We ran hybrid DFT (HSE06) on Cd2HfSnO6 (R3) and found that its calculated Eg (direct) is 3.602 eV. When Al3 As4 Ga2 In1 Sb2 (Cm) (uniaxial strain ∥ [100]: -1.5%) is calculated with HISS, the calculated Eg (direct) is 1.226 eV, the strain energy per atom is 1.909 meV/atom and the σ_uniaxial (tensile > 0) is -1.605 GPa. When Al1 In1 N4 Sc2 (Pm) (biaxial ε∥ = +1.5%, (010) plane) is calculated with MN15, the calculated Eg (direct) is 4.461 eV. We ran sX-LDA on S1 Sr1 (R3m) and found that its calculated Eg (direct) is 3.536 eV. When S1 Sr1 (phase not stated) is measured, the smallest direct gap is 4.83 eV (2 K, at X). We ran EV93 on O5 Se1 Sr1 Zn1 (C2/c) (in the SrZnTeO5 lattice) and found that its calculated Eg (direct) is 0.686 eV. When Cu2 Na2 Se1 Te1 (P-6m2) is calculated with HSEsol, the calculated Eg (direct) is 0.645 eV. We ran DD-PBE0+SOC on kesterite Cu2ZnGeS4 (I-4) and found that its calculated Eg (direct) is 1.672 eV. When it is measured, the band gap is 2.07 eV (300 K, optical transmission). We ran hybrid DFT (HSE06) on chalcopyrite CuInSe2 (uniaxial strain ∥ [110]: +1.6%) and found that its calculated Eg (direct) is 0.745 eV. Measurements on unstrained CuInSe2 (chalcopyrite, I-42d) find a band gap of 1.0 eV (direct). We ran r2SCAN+rVV10+SOC on S3 Se2 Sn4 Sr1 (Immm) (remark: doubtful: the gap is so narrow that the bands may be crossed or inverted) and found that its calculated Eg (direct) is 0.208 eV. When In1 Li1 S1 Se1 (I212121) (uniaxial strain ∥ [100]: -3%) is calculated with optB86b-vdW, the calculated Eg (direct) is 1.831 eV. When Cu1 Lu1 O2 (R-3m) is calculated with MS2, the calculated Eg (direct) is 2.679 eV. We ran PBE0 on ZnCdSn2P3Sb (P1) and found that its calculated Eg (direct) is 1.550 eV.